Formula  Space group  System  Functional  Theoretical Eg (direct) [eV]  experiment
BiIn3O6  R3  +2% biaxial strain in the (0001) plane  HSE06  3.307  -
Te2GeO6  P21/c  +3% uniaxial strain along [001]  PBE  3.689  -
rutile titanium dioxide  P42/mnm  -  GW (G0W0@PBE)  3.041  smallest direct gap 3.2 eV (rutile)
Li4AlGa3O8  P1  (001) plane strained biaxially by +1.2%  PBEsol  3.619  -
HfZrO4 (HZO)  Pc  -  LDA  4.097  -
BiSbTe3  -  2D sheet, isotropic in-plane strain of +4.5%  PBE  0.971  -
monoclinic HfO2  P21/c  -1.5% biaxial strain in the (001) plane  HSE06@PBE  5.987  unstrained HfO2 (monoclinic, P21/c): smallest direct gap 5.61 eV (powder, 300 K, diffuse reflectance)
BiSbS3  C2/m  -  rVV10  0.554  -